Computed values

When Zn3MoO6 (space group R3) is calculated with r²SCAN+D3(BJ)-ATM, the computed Eg (direct) is 2.092 eV. We ran DD-RSH-CAM on BaLuAgSe3 (space group Cmcm) and found that its computed Eg (direct) is 2.874 eV. We ran HSE06 on Pb3ZnSeTe3 (space group Amm2) and found that its computed Eg (direct) is 1.186 eV. When Sb4S3SeTe2 (space group R3m) (+1.8% shear strain between [11-20] and [1-100]) is calculated with HSE06+D3(BJ), the computed Eg (direct) is 0.462 eV. We ran HSE06 on Li2CdSnSeSTe2 (space group Cm, #8) and found that its computed Eg (direct) is 1.442 eV. When unstrained Ag2ZnSiS4 (Pc) is measured, the optical gap is 3.28 eV. When Ag2ZnSiS4 (space group I-4, #82) (-0.8% uniaxial strain along [110]) is calculated with HSE06, the computed Eg (direct) is 2.960 eV, the E_strain is 0.269 meV/atom and the σ (uniaxial, tension positive) is -0.509 GPa. When Cs2AuGaH6 (space group Cm) is calculated with HSE06 (remark: doubtful: it relaxed to a cell whose proportions differ from the given one's by over 8%), the computed Eg (direct) is 5.028 eV. When BaPdH2 (space group R-3m, #166) is calculated with AM05, the computed Eg (direct) is 0.936 eV. We ran HSE12 on In2Ga4As3Sb3 (space group P3m1) and found that its computed Eg (direct) is 0.384 eV. When Ca2SSe (space group R-3m) (+0.75% uniaxial strain along [0001]) is calculated with MS-PBEl, the computed Eg (direct) is 3.461 eV. When AgGaSeTe (space group Cc, #9) (at 6 GPa) is calculated with HSEsol, the computed Eg (direct) is 1.461 eV. When Zr3SeS5 (space group R3, #146) (-0.5% biaxial strain in the (0001) plane) is calculated with LDA, the computed Eg (direct) is 1.192 eV. We ran r²SCAN on CaC2-type BaO2 (-4.5% biaxial strain in the (110) plane) and found that its computed Eg (direct) is 2.664 eV. We ran r²SCAN on CdSnF6 (space group Fm-3m) and found that its computed Eg (direct) is 4.703 eV. When CsMg4SbBi2 (space group P4/mmm) is calculated with r²SCAN, the computed Eg (direct) is 1.255 eV. We ran HSE06 on ordered Sn0.625Si0.375 (space group Cm, #8) and found that its computed Eg (direct) is 0.376 eV. When Mg6ZrS8 (space group Fm-3m, #225) is calculated with HSE06, the computed Eg (direct) is 3.044 eV. Experimentally, MoO3 (orthorhombic alpha-MoO3, Pnma) has a smallest direct gap of 3.2 eV (nanostructure, diffuse reflectance spectroscopy). We ran LDA on MoO3 (space group P6_322, #182) and found that its computed Eg (direct) is 0.664 eV. When AgTlGeF6 (space group P312, #149) (-1.5% biaxial strain in the (0001) plane) is calculated with HSE06, the computed Eg (direct) is 5.043 eV. When SrSc2TiO6 (space group P-3m1) (on the lattice of SrSc2HfO6) is calculated with ωB97X, the computed Eg (direct) is 8.428 eV. We ran DD-r²SCANH on ZnSiF6 (space group Fm-3m, #225) and found that its computed Eg (direct) is 13.03 eV. Experimentally, MgZnGa4O8 (alloy, Fd-3m) has a band gap of 4.75 eV (optical absorption). We ran DD-r²SCANH on MgZnGa4O8 (space group R3m, #160) and found that its computed Eg (direct) is 5.321 eV. We ran rVV10 on AlPSnS (space group P3m1) and found that its computed Eg (direct) is 0.584 eV. We ran HSE06 on LiTaRuGe (space group F-43m) and found that its computed Eg (direct) is 2.235 eV.